Calculated properties

ordered Si0.5Ge0.5 (space group Fmmm, #69), at 3 GPa; MS2; average volume per atom 21.8 Å^3/atom
Tl2CdZnF6 (space group P4/mmm), +1.2% biaxial strain in the (001) plane; GGA-PBEsol; average volume per atom 15.8 Å^3/atom
NbCo2Cu (space group Fm-3m, #225); AM05; average volume per atom 12.0 Å^3/atom
ordered Mg1.5Zn0.5SiO4 (space group Cm, #8); r²SCAN; average volume per atom 8.7 Å^3/atom
W3NbC4 (space group Amm2, #38); LDA; average volume per atom 10.4 Å^3/atom
BeCdSeTe (space group Pmm2, #25), +1% isotropic strain within the (100) plane; HISS; average volume per atom 25.4 Å^3/atom
TiPdGe (space group P-62m, #189); r²SCAN; average volume per atom 15.5 Å^3/atom [expt.: volume 15.52 Å³/atom (293 K, diffraction)]
BaGeN (space group R-3m, #166); HSE; average volume per atom 25.4 Å^3/atom
Y2ZnGe3 (space group P-6m2, #187); r²SCAN+SOC; average volume per atom 20.5 Å^3/atom
Ni8N (space group Fm-3m, #225); r²SCAN; average volume per atom 10.1 Å^3/atom
ordered In0.6Ga0.4As0.2Sb0.8 (space group R3m, #160); HSE; average volume per atom 31.3 Å^3/atom
VGa (space group Cmmm); PET-OMAD-S (machine-learned potential); average volume per atom 13.5 Å^3/atom